| Compound | Symmetry | Case | Theory | Remark | Result | expt. |
|---|---|---|---|---|---|---|
| AgSnTe₂ | R3̄m | - | r2SCAN meta-GGA | - | energy of formation -0.20 eV/atom | - |
| CaNbO3 | Pnma | - | PBEsol+DMFT at 600 K | - | magnetic ions' share of the states at the poorer edge of the gap by DMFT, taken as 0 if there is no gap or a wide band sets it 0.0 % | - |
| Ca₂FeNbO₆ | R3 | - | PBE+U | - | energy of formation -2.87 eV/atom | - |
| Na2Bi2Al3F17 | P-1 | no spin | r2SCAN+rVV10 | - | density 4.92 g/cm³; cohesive energy 4.72 eV/atom | - |
| InPd₂U | Fm3̄m | - | r2SCAN meta-GGA | - | energy of formation -0.52 eV/atom | - |
| cesium auride oxide | Pm3̄m | - | r2SCANh | - | theoretical least direct gap 0.74 eV; density 5.24 g/cm³; energy above competing phases 76 meV/atom | - |
| Al₂O₇Si₂ | C2/m | - | r2SCAN meta-GGA | - | energy of formation -3.08 eV/atom | Al2O7Si2 (metakaolinite): formation enthalpy -792.7 kcal/mol, or -3.125 eV/atom (298 K) |
| Cs₃Fe₄O₁₆P₄ | P1 | - | r2SCAN meta-GGA | the magnetic order is undecided | largest atomic moment 3.55 μB; magnetisation 0.42 T; size of the spin polarisation at Fermi level 100 % | - |
| CN₂NbTa₅ | Cm | - | r2SCAN meta-GGA | - | density 14.21 g/cm³; cohesive energy 7.95 eV/atom; states at Fermi level 0.308 per eV per atom | - |
| CoGeTh | Pnma | - | r2SCAN meta-GGA | - | shear modulus 58 GPa; Young's modulus 144 GPa | - |
| witherite (barium carbonate) | - | - | r2SCAN+rVV10 | - | net moment 0.00 μB/atom | - |
| scheelite strontium tungstate | I4₁/a | - | HSE06 hybrid DFT | - | theoretical least direct gap 6.18 eV; density 6.26 g/cm³ | density 6.35 g/cm³ (scheelite, calculated from X-ray cell) |
| AlSeCl | Pnma | - | r2SCAN+rVV10 | - | theoretical band gap 4.03 eV | - |
| Li₂O₄TiV | P1̄ | - | r2SCAN meta-GGA | - | largest atomic moment 1.78 μB; magnetisation 0.00 T; lead of parallel spins over the best other order -177 meV per magnetic atom | - |
| AsPd₂Se₃ | P2₁ | - | r2SCAN meta-GGA | - | volume 19.8 Å³/atom | - |
| monoclinic copper germanium sulfide | Cc | - | HSE06 hybrid DFT | - | theoretical band gap 1.20 eV | band gap 1.59 eV (exciton photoluminescence) |